First-principles data

crystal  symmetry  system  lab value  theory  result
WPtCu intermetallic  P4/nmm  -1% biaxial strain in the (110) plane  -  HISS+SOC  volume per atom 14 Å³ per atom
In₂Al₅As₅Bi₂  R3m  -  -  r²SCAN  mass density 5.099 g/cm³; average nearest-neighbor distance ⟨dNN⟩ 2.511 Å; a-axis length 4.237 Å; c-axis lattice parameter 72.69 Å; mean Bi-site bond distance (CN = 4) 2.718 Å
SrPbAs (strontium lead arsenide)  Cmcm  -  -  GGA-PBEsol  mass density 7.271 g/cm³; average nearest-neighbor distance ⟨dNN⟩ 3.010 Å; a-axis length 4.728 Å; lattice parameter b 18.13 Å; c-axis lattice parameter 3.941 Å; mean Pb-site bond distance (CN = 8) 3.386 Å
WMoPt₂ intermetallic  I4/mmm  on the lattice of WMoRh2  -  rMS-RPBEl  density of states within about 0.2 eV of the Fermi energy 0.867 states/eV per atom; Fermi velocity averaged over the Fermi surface 3.731 10⁵ m/s
K₂LiScI₂Br₄  I4/m  -  -  r²SCAN  volume per atom 32 Å³ per atom
LaTaO₄ (lanthanum tantalum oxide)  Cmc2₁  -  volume = 13.61 Å³/atom (diffraction)  PET-MAD-S 1.6 (machine-learned potential)  volume per atom 14 Å³ per atom
monoclinic Ga₂S₃  Cc  +2.4% biaxial strain in the (001) plane  unstrained Ga2S3 (Cc): band gap = 2.8 eV  DD-RSH-CAM  calculated smallest direct gap 3.545 eV
Zn₂C (zinc carbide)  P-3m1  -  -  r2SCAN-L  density of states within about 0.2 eV of the Fermi energy 0.307 states/eV per atom; Fermi velocity averaged over the Fermi surface 7.633 10⁵ m/s